DFT results

With r2SCAN+D3(BJ), we obtain for Ga₃As₂Sb (P2/m, #10) a density of states within about 0.4 eV of the Fermi level of 0.451 states/eV per atom.

Calculations on ScFeRh (Imma) (-1.5% biaxial strain in the (001) plane) with PET-OMat-S (machine-learned potential) yield a volume of 15 Å³/atom.

With PET-OMat-S (machine-learned potential), we obtain for indium gallium aluminum arsenide (In₂GaAlAs₄) (R3m, #160) a formation energy of -0.3 eV/atom.

Calculations on AlB2-type yttrium diboride ([112̄0] axis strained by -3%, remaining dimensions unchanged) with GGA-PBEsol yield a density of states within about 0.2 eV of the Fermi level of 0.351 states/eV per atom, a mean Fermi velocity of 5.839 10⁵ m/s, an energy relative to the unstrained cell of 13.77 meV/atom and a uniaxial stress, positive in tension of -12.52 GPa.

With GGA-PBEsol, we obtain for lanthanum lutetium oxide (LaLuO₃) (P3m1, #156) (external pressure of 16 GPa) a computed smallest direct gap of 4.271 eV. In the lab, LaLuO3 (Pnma) shows an optical gap of 5.6 eV (at an unstated temperature, on a single crystal).

With GGA-PBE, we obtain for Al₃PAs₂ (P3m1, #156) (biaxial ε∥ = +1%, (112̄0) plane) a volume of 23 Å³/atom.

With GGA-PBE, we obtain for Li₂ScSbS₄ (C2/m, #12) a volume of 19 Å³/atom.

With optB88-vdW, we obtain for demicheleite-(Cl) (bismuth thiochloride) (Pnma, #62) (ε_[010] = +3%, uniaxial) a computed smallest direct gap of 1.744 eV. In experiments on unstrained BiSCl (Pnma), the band gap is 1.89 eV (experimental value quoted from Springer Materials).

Calculations on TiSn₃S₇Se (P3m1, #156) ([112̄0] axis strained by -4.5%, remaining dimensions unchanged) with rev-vdW-DF2 (remark: doubtful) yield an energy relative to the unstrained cell of 19.36 meV/atom.

With SCAN, we obtain for Sn₂Si₂SO₇ (Cm, #8) (remark: doubtful) a hole mass (harmonic mean over directions) of 1.115 m_e.

With r²SCAN, we obtain for defect chalcopyrite zinc indium selenide (biaxial ε∥ = +0.75%, (001) plane) a strain normal to the (001) plane of -0.771 %.

Calculations on intermetallic PdNi₆CuIn₄ (Pmm2, #25) with PET-OMat-S (machine-learned potential) yield a volume of 16 Å³/atom.